Benchmark for DyBi2O4Br (P4/mmm)

Lattice constant a. Calculations give 3.921 Å with PBE. In the lab it is 3.875 Å (diffraction).

Lattice constant c. Calculations give 9.37 Å with PBE. In the lab it is 9.15 Å (powder X-ray diffraction).

Volume. Calculations give 17.38 Å³/atom with r2SCAN, 17.96 Å³/atom with SevenNet-l3i5 (machine-learned potential), 17.11 Å³/atom with r2SCAN+rVV10 and 17.93 Å³/atom with PBE. Experiment gives 17.17 Å³/atom (diffraction).